[r²SCAN+D3] bixbyite Gd2O3: net moment = 0.00 μB per atom
[PBE+U] MnLiPO4 in Pnma (remark: in its own antiferromagnetic order): net moment = 0.00 μB per atom
[r²SCAN+D3] inverse spinel Fe2CuO4 in Imma (remark: D3 may have made this false): net moment = 0.14 μB per atom [measured: Fe2CuO4 (spinel, Fd-3m): saturation moment per atom 0.186 μB (from saturation magnetisation)]
[BEEF-vdW] Heusler InHfPd2: net moment = 0.00 μB per atom
[r²SCAN+D3] GdB6 in Pm-3m (remark: in its own antiferromagnetic order): net moment = 0.00 μB per atom
[PBE0] CrCl2 in Pnnm (remark: in its own antiferromagnetic order): net moment = 0.00 μB per atom
[AM05] Er in P63/mmc (remark: 4f moments left out): net moment = 0.00 μB per atom [measured: saturation moment per atom 9.1 μB (low-temperature saturation magnetization)]
[PBE+D3] cubic FeS2: net moment = 0.00 μB per atom
[LDA] Rh3Hf in Pm-3m: net moment = 0.00 μB per atom
[PBE] rutile-type CrO2: net moment = 0.67 μB per atom [measured: saturation moment per atom 0.677 μB]
[rVV10] Ru2USi2 in I4/mmm (remark: in its own antiferromagnetic order): net moment = 0.00 μB per atom
[LDA] FeGe2 in I4/mcm (remark: in its own antiferromagnetic order): net moment = 0.00 μB per atom
[rev-vdW-DF2] FeI2 in P-3m1 (remark: in its own antiferromagnetic order): net moment = 0.00 μB per atom
[vdW-DF3-opt2] L21 AlTiCo2: net moment = 0.25 μB per atom [measured: saturation moment per atom 0.185 μB]
[MS2] linnaeite (Co3S4) (remark: in its own antiferromagnetic order): net moment = 0.00 μB per atom
[r²SCAN+U] Mn2O3 in Pbca: net moment = 1.60 μB per atom